Simulation summary

[r²SCAN] MnThPN (P4/nmm, tetragonal): formation energy from the elements = -1.47 eV per atom
[r²SCAN] MgV2O4 (I41/amd): formation energy from the elements = -2.76 eV per atom
[r²SCAN] Li6PdBr8 (Immm): formation energy from the elements = -1.43 eV per atom
[r2SCAN+U] shcherbinaite (V2O5): formation energy from the elements = -2.29 eV per atom [observed: formation enthalpy -1552 kJ/mol (298 K)]
[r2SCAN+rVV10] TaCsS3 (P63mc, hexagonal): formation energy from the elements = -1.36 eV per atom
[r²SCAN] YAuAs2 (P4/nmm), no spin: formation energy from the elements = -0.82 eV per atom
[r²SCAN] LuNaSe2 (R-3m, rhombohedral): formation energy from the elements = -1.94 eV per atom
[r²SCAN] PdMg7 (Im-3m, cubic): formation energy from the elements = -0.13 eV per atom
[r²SCAN] ScFe4LiO8 (R3m, rhombohedral): formation energy from the elements = -2.08 eV per atom
[HSE] RbBF4 (I-4): formation energy from the elements = -3.15 eV per atom [observed: RbBF4 (Pnma): formation enthalpy -1880 kJ/mol (298.15 K, National Bureau of Standards critical evaluation of thermochemical measurements)]
[r²SCAN] MoCu2Se4 (I-42m, tetragonal): formation energy from the elements = -0.43 eV per atom
[r²SCAN] 2H-SnS2 (P-3m1): formation energy from the elements = -0.49 eV per atom [observed: formation enthalpy -154 kJ/mol (298 K)]